Calculated properties

compound, symmetry, expt., functional, volume [Å³/atom]
trigonal copper nickel antimonide (CuNiSb2), P-3m1, volume = 18.26 Å³/atom (diffraction), AM05, 18